M05-2X predicts that Li₄BrCl₃ [Amm2] has a calculated direct gap Eg,dir of 8.976 eV.

rSCAN predicts that silver aluminum disulfide [P4̄m2] (with the lattice vectors of AgAlSe₂) has a calculated direct gap Eg,dir of 1.550 eV. In experiments on unstrained AgAlS2 (chalcopyrite, I-42d), the band gap is 3.13 eV.

HSE06 predicts that ScIn₂GaN₄ [C2/m] has a calculated direct gap Eg,dir of 2.374 eV.

PBEsol gives Mg₄ZnO₅ [R3̄m] (under 12 GPa) a calculated direct gap Eg,dir of 3.836 eV.

revM06 gives YRhH₆ [R3̄m] a calculated direct gap Eg,dir of 4.765 eV.

AK13 predicts that K₂TlVSe₄ [I4̄2m] (+1% [001] uniaxial strain) has a calculated direct gap Eg,dir of 1.878 eV.

HSE06 predicts that MgCdS₂ [R3m] (ε = +1% along [0001], all other strain components zero) has a calculated direct gap Eg,dir of 2.918 eV.

B3LYP predicts that w-boron nitride [P6₃mc] (+2.4% [11̄00] uniaxial strain) has a calculated direct gap Eg,dir of 9.842 eV. In experiments on BN (hexagonal (layered), P63/mmc), the smallest direct gap is 6.42 eV (film, 300 K, photocurrent excitation spectroscopy).

PBEsol+D3 gives BeMgSe₂ [I4̄2d] a calculated direct gap Eg,dir of 2.804 eV.

HSE06 predicts that alpha-NaAlO2 [R-3m] has a calculated direct gap Eg,dir of 6.913 eV.

PBEsol gives silver tetracyanoborate [P4̄3m] a calculated direct gap Eg,dir of 4.292 eV.

LDA predicts that Mg₃ZnO₄ [P3m1] (ε = +2% along [0001], all other strain components zero) has a calculated direct gap Eg,dir of 2.032 eV.

HSE06 gives tin ditelluride [Fdd2] (with the lattice vectors of GeTe₂) a calculated direct gap Eg,dir of 1.013 eV.

HSE06 gives MgGa₂SiN₄ [Pmm2] (with the lattice vectors of MgGa₂GeN₄) a calculated direct gap Eg,dir of 2.714 eV.

HSE06 predicts that Ba₂GaO₃Cl [P4/nmm] (with the lattice vectors of Ba₂ScO₃Cl) has a calculated direct gap Eg,dir of 3.206 eV.

r2SCANh predicts that Li₂MgZnH₆ [R3] (under 6 GPa) has a calculated direct gap Eg,dir of 4.310 eV.

HSE06 gives Hg2Zn3Se2Te3 [R3m] (on the lattice of Cd2Zn3Se2Te3) a calculated direct gap Eg,dir of 0.284 eV.

HSE06 predicts that ZrRuCoAl [F4̄3m] has a calculated direct gap Eg,dir of 0.631 eV, a G_VRH of 125.9 GPa, an E_VRH of 312.0 GPa, a C11 of 369.6 GPa, a C12 of 113.9 GPa and a C44 of 124.6 GPa.

HSE06 predicts that MgBe₂Zn₂Se₅ [R3m] has a calculated direct gap Eg,dir of 3.105 eV.

r2SCAN+D3(BJ) predicts that NaLaSe2 [R-3m] has a calculated direct gap Eg,dir of 2.992 eV.

r²SCAN predicts that Ag₂CaSrCl₆ [R3] has a calculated direct gap Eg,dir of 3.135 eV.

DD-r2SCANH predicts that methane [I4̄3m] (under 0.5 GPa) has a calculated direct gap Eg,dir of 12.72 eV.

HSE06 gives Cs₂AgIrCl₆ [Fm3̄m] a calculated direct gap Eg,dir of 2.172 eV.

AM05+SOC predicts that NaLiRaSnSe₄ [I4̄] has a calculated direct gap Eg,dir of 1.900 eV.

PBEsol gives YScIn₂N₄ [P4mm] a calculated direct gap Eg,dir of 0.578 eV.

DD-r2SCANH predicts that sanmartinite (zinc tungstate) (-2.4% [001] uniaxial strain) has a calculated direct gap Eg,dir of 5.107 eV.

HSE06 gives Y₂W₂Se₉ [P1̄] a calculated direct gap Eg,dir of 0.800 eV.

PBEsol+U gives zinc metastannate [R32] a calculated direct gap Eg,dir of 1.792 eV. Experimentally, ZnSnO3 (R-3) has an optical gap of 3.7 eV (at an unstated temperature, by optical absorption).

BLYP gives Ga₄CN₂O [I4̄2m] (with the lattice vectors of Al₄CN₂O) a calculated direct gap Eg,dir of 2.014 eV.

TPSSh gives Cs₃AuSeS [R3c] a calculated direct gap Eg,dir of 2.987 eV.

LDA gives SrGa₄O₇ [C2/c] (+1.6% [001] uniaxial strain) a calculated direct gap Eg,dir of 2.523 eV.

HSE06 predicts that CsKHfF₆ [P312] has a calculated direct gap Eg,dir of 8.812 eV.